Mg2GdLi (space group I4/mmm), on the lattice of Mg2GdAg by HSE06 => theoretical E_g 0.0 eV
Zn5Cd2S7 (space group R3m) by HSE06 => theoretical E_g 2.6 eV
HfGeO4 (space group I41/a) by LDA => theoretical E_g 4.2 eV
TaHfSi4C6 (space group Cm) by LDA (VWN) => theoretical E_g 0.0 eV
CoLaC2 (space group P41) by HSE06 => theoretical E_g 0.4 eV
Ni7Co2Fe3 (space group C2), ε_biax = -2% in the (001) plane by PBEsol => theoretical E_g 0.0 eV
AsInPbCl6 (space group P312), with the lattice vectors of ScInPbCl6 by HSE06 => theoretical E_g 2.9 eV
SnMg2SiAs4 (space group I-4), ε_biax = -1% in the (100) plane by GLLB-SC => theoretical E_g 2.2 eV
Pd12Hf2TiSc (space group I4/mmm), uniaxial [100] strain of -1% by HSE06 => theoretical E_g 0.0 eV
C6H8Cl2N2Ni (space group P2/c) by M06-2X => theoretical E_g 7.4 eV
RuTa5 (space group Cmmm) by LDA => theoretical E_g 0.0 eV
Co4Cu2AgIr (space group P3m1) by r2SCAN => theoretical E_g 0.0 eV
In5P3Sb2 (space group Imm2), ε_biax = +4.5% in the (001) plane by HSE06 => theoretical E_g 0.3 eV
Co4FeTa (space group F-43m), with the lattice vectors of HfFeCo4 by HSE06 => theoretical E_g 0.0 eV
C20H16 (space group P-1), under 4.5 GPa by HLE16 => theoretical E_g 3.0 eV
Co2AgS4 (space group Fd-3m) by PBEsol+DMFT => theoretical E_g 0.0 eV
Al3GaMg2O8 (space group R3m) by evGW0@r2SCAN => theoretical E_g 6.9 eV
AuZrMg2 (space group I4/mmm) by r2SCAN => theoretical E_g 0.0 eV
PbNa2I4 (space group Imma), ordering with Imma symmetry, 46% of pairs unlike by HSE06 => theoretical E_g 3.2 eV
Fe3YSr2O9 (space group P-3m1) by r2SCAN => theoretical E_g 0.0 eV
Pb2AlNbO6 (space group Fm-3m), on the lattice of Ba2AlNbO6 by DSH => theoretical E_g 4.6 eV
Au5Ba (space group P6/mmm) by r2SCAN => theoretical E_g 0.0 eV [observed: band gap = 0 eV (a metal, no gap)]
Al2TeSe (space group P-3m1) by HSE06+D3(BJ) => theoretical E_g 1.6 eV
Ga2SeS (space group P2/m), +1% uniaxial strain along [010], other dimensions held by PBE0 => theoretical E_g 2.8 eV
GaIn2Mg3Ca3 (space group P-62m) by r2SCAN+SOC => theoretical E_g 0.0 eV
SrRbCsH4 (space group Cmcm) by r2SCAN0 => theoretical E_g 4.9 eV
NiInSn (space group F-43m) by HSE06 => theoretical E_g 0.0 eV
Se2S (space group P21), under 8 GPa by HSE06+D3 => theoretical E_g 1.9 eV
AlIn7As2Sb6 (space group Pm) by r2SCAN => theoretical E_g 0.0 eV
MoTiW2Te8 (space group P3m1) by rev-vdW-DF2 => theoretical E_g 0.0 eV
CaCsI3 (space group Cmcm), with the lattice vectors of CsPbI3 by HSE06 => theoretical E_g 4.6 eV
chalcopyrite SnZnP2 (space group I-42d), ε_biax = +2% in the (110) plane by HSE06 => theoretical E_g 1.4 eV [observed: unstrained SnZnP2 (I-42d): band gap = 1.67 eV (295 K, band-to-band photoluminescence)]